Calculated properties

* L12 FeNi3 [Pm-3m]: GGA-PBEsol atomic volume 10.6 A^3/atom [experimental value: volume = 11.14 Å³/atom (diffraction)]
* ordered Sc₀.₅In₀.₅N [C2/m], +1.6% uniaxial strain along [001]: SevenNet-l3i5+D3(BJ) (machine-learned potential) atomic volume 12.1 A^3/atom